Simulation summary

- GdRu2Si2 (I4/mmm): DFT-r2SCAN saturation magnetic polarisation Js 1.00 T, P(EF) -13 % [experiment: saturation moment per atom = 1.4 μB (ThCr2Si2-type tetragonal, forced ferromagnetic, single crystal, 5 K, magnetization)]
- ZnRhF6 (R-3): DFT-r2SCAN saturation magnetic polarisation Js 0.12 T
- BaNbF6 (R-3m): DFT-r2SCAN saturation magnetic polarisation Js 0.096 T
- Yb2OS2 (P2_1/c): DFT-r2SCAN saturation magnetic polarisation Js 0.25 T, P(EF) -80 %
- Y5Sn2Sb2 (Cmce): r²SCAN+rVV10 saturation magnetic polarisation Js 0.050 T, P(EF) 59 %
- RbMnZrS3 (Cmcm): DFT-r2SCAN saturation magnetic polarisation Js 0.33 T, P(EF) -100 %
- CaCl3F12 (R3c): DFT-r2SCAN saturation magnetic polarisation Js 0.042 T, P(EF) -100 %
- Fe2Ni5Pd2 (C2/m): DFT-r2SCAN saturation magnetic polarisation Js 1.13 T, P(EF) -61 %
- ZnInF6 (R-3): DFT-r2SCAN saturation magnetic polarisation Js 0.11 T, P(EF) -100 %
- CoMn5Se12 (C2/m): r²SCAN+rVV10 saturation magnetic polarisation Js 0.45 T, P(EF) 54 %
- FeAm2SbO7 (Imma): r²SCAN+U saturation magnetic polarisation Js 0.99 T
- SrGaPuO5 (C2/c): DFT-r2SCAN saturation magnetic polarisation Js 0.29 T